Task: estimate the DFT (PBEsol) result for orthorhombic Co2Y2Mg3 in #65 (shear strain of +2.4% between the [100] and [010] directions).
Answer: DOS near EF (about ±0.2 eV) 0.739 states/eV per atom, E(ε) − E(0) 1.295 meV atom⁻¹ and shearing stress 0.815 GPa

Q: What does hybrid DFT (HSE06) give for trigonal Zn3Cd4MgTe8 in #156?
A: The calculated bandgap energy is 1.61 eV.

Q: What does OFR2 give for cubic FeCaSrBeO6 in #216?
A: The average volume per atom is 12.4 Å3/atom.

Task: estimate the MACE-MPA-0 (machine-learned potential) result for monoclinic NbV2CrN4 in #12.
Answer: average volume per atom 9.2 Å3/atom

Q: What does SevenNet-0 (machine-learned potential) give for tetragonal Al4In2CdLa in #123?
A: The average volume per atom is 23.8 Å3/atom.

Task: estimate the DFT (r2SCAN) result for hexagonal SnNb4C3 in #194.
Answer: average volume per atom 13.5 Å3/atom

Q: What does rVV10 give for monoclinic Mo3Nb2Se10 in #8 (P = 1 GPa)?
A: The average volume per atom is 21.3 Å3/atom.

Task: estimate the MACE-MPA-0 (machine-learned potential) result for cubic CoV7 in #200.
Answer: G_Hill 50.35 GPa, modulus of elasticity (Hill average) 136.4 GPa, C11 243.8 GPa, C12 112.1 GPa, C44 42.02 GPa and ν (Hill average) 0.354

Q: What does DFT (PBEsol) give for orthorhombic PdMo in #51?
A: The DOS near EF (about ±0.2 eV) is 0.811 states/eV per atom and the average Fermi velocity is 3.667 10⁵ m/s.

Q: What does DFT (r2SCAN) give for trigonal Pb3SeTe2 in #164?
A: The mass density is 8.018 g/cc, the ⟨dNN⟩ is 3.185 Å, the cell length a is 4.536 Å, the cell length c is 11.11 Å and the average of the 6 shortest interatomic distances from the Pb site is 3.209 Å.

Q: What does DFT (PBEsol) give for trigonal Al2Ga2SbAs3 in #156?
A: The G_Hill is 34.23 GPa, the modulus of elasticity (Hill average) is 87.00 GPa, the C11 is 111.8 GPa, the C12 is 44.34 GPa, the C13 is 30.61 GPa and the C33 is 135.2 GPa.

Task: estimate the hybrid DFT (HSE06) result for trigonal CdPb5SeTe5 in #156.
Answer: calculated bandgap energy 1.14 eV

Task: estimate the hybrid DFT (HSE06) result for hexagonal IrZrSi in #189.
Answer: average volume per atom 16.4 Å3/atom

Q: What does DFT (r2SCAN) give for Au8Zn2Al in C2/m (-1% biaxial strain in the (100) plane)?
A: The average volume per atom is 16.7 Å3/atom.

Q: What does hybrid DFT (HSE06) give for 87R-SiC in R3m (+2.4% biaxial strain in the (11-20) plane)?
A: The average volume per atom is 10.7 Å3/atom.
Experiment gives unstrained SiC (R3m) a volume of 10.36 Å³/atom (diffraction).

Q: What does DFT (PBEsol) give for tetragonal CaTeSe2 in #99 (in the BaTeSe2 lattice)?
A: The ⟨dNN⟩ is 2.837 Å and the average of the 8 shortest interatomic distances from the Ca site is 3.454 Å.